{"formula": "ZrIBr", "sg": "Cm, No. 8", "xc": "r2SCAN+D3(BJ)", "b [Å]": 3.626, "c-axis lattice parameter [Å]": 6.638, "D_calc [g cm⁻³]": 5.542, "average nearest-neighbor distance [Å]": 2.820, "average bond length from Br to its 3 closest atoms [Å]": 2.805}
{"formula": "CaV2O6", "sg": "C2/m, No. 12", "case": "Ta(V), substituted fraction x = 1/6", "xc": "DFT (r2SCAN)", "b [Å]": 3.669, "c-axis lattice parameter [Å]": 7.205, "average bond length at the dopant site (5 nearest neighbors) [Å]": 1.931}
{"formula": "GaIn2N3", "sg": "Imm2", "xc": "hybrid DFT (HSE06)", "b [Å]": 10.24, "D_calc [g cm⁻³]": 6.742, "average nearest-neighbor distance [Å]": 2.020, "average bond length from In to its 4 closest atoms [Å]": 2.150}
{"formula": "CaSn3S4", "sg": "Cmmm, No. 65", "case": "P(S) (next to 2 Ca and 4 Sn), substituted fraction x = 1/16", "xc": "DFT (r2SCAN)", "b [Å]": 11.54, "c-axis lattice parameter [Å]": 4.077, "average bond length at the dopant site (6 nearest neighbors) [Å]": 2.842}
{"formula": "Pb3Sn2HgTe6", "sg": "Pm", "xc": "DFT (r2SCAN)", "b [Å]": 4.514}
{"formula": "CuC2N3", "sg": "Cmcm", "case": "F substituting for N (next to 1 C), 4.17% F", "xc": "r2SCAN+D3(BJ)", "b [Å]": 5.933, "average distance from the dopant site to its nearest neighbor [Å]": 1.558}
{"formula": "CsKPb2Bi2", "sg": "Cm", "case": "Sn substituting for Bi, 1 in 12", "xc": "DFT (r2SCAN)", "b [Å]": 7.013, "c-axis lattice parameter [Å]": 6.835, "average bond length at the dopant site (6 nearest neighbors) [Å]": 3.477, "ΔV/V (per-atom volumes) [%]": -1.512}
{"formula": "AgC4N3", "sg": "Ima2, No. 46", "case": "Br(Ag), substituted fraction x = 1/4", "xc": "r2SCAN+rVV10", "remark": "doubtful", "b [Å]": 9.610}
{"formula": "KHO", "sg": "P21/c, No. 14", "case": "Na(K), substituted fraction x = 1/24", "xc": "hybrid DFT (HSE06)", "b [Å]": 3.950, "average bond length at the dopant site (9 nearest neighbors) [Å]": 2.699}
{"formula": "RbGeF2Cl", "sg": "P21/m, No. 11", "xc": "DFT (r2SCAN)", "remark": "doubtful", "b [Å]": 6.136, "c-axis lattice parameter [Å]": 7.356}
{"formula": "KTeOF3", "sg": "P21, No. 4", "case": "Bi(Te), substituted fraction x = 1/4", "xc": "DFT (PBEsol)", "remark": "doubtful", "b [Å]": 4.665, "ΔV/V (per-atom volumes) [%]": -1.675}
{"formula": "wurtzite-stannite Cu2ZnGeS4", "sg": "Pmn21", "case": "Ti substituting for Cu, 1 in 8", "xc": "DFT (r2SCAN)", "remark": "doubtful: the cells may differ in a second way, such as a distortion that only some of them made, so their differences needn't come from the stated change", "b [Å]": 6.671, "average bond length at the dopant site (4 nearest neighbors) [Å]": 2.348, "ΔV/V (per-atom volumes) [%]": 2.974}
{"formula": "AgAu3Hg4S4", "sg": "P-1, No. 2", "xc": "DFT (PBEsol)", "remark": "doubtful", "b [Å]": 6.935, "c-axis lattice parameter [Å]": 7.200}
{"formula": "GeF2", "sg": "P212121", "xc": "r2SCAN+rVV10", "b [Å]": 5.118, "expt.": "a = 4.682, b = 5.158, c = 8.312 Å (diffraction, on the paper's own axes)"}
{"formula": "AsOF", "sg": "P21", "xc": "rVV10", "b [Å]": 4.504, "c-axis lattice parameter [Å]": 5.541, "lattice angle β of the conventional cell [degrees]": 95.59}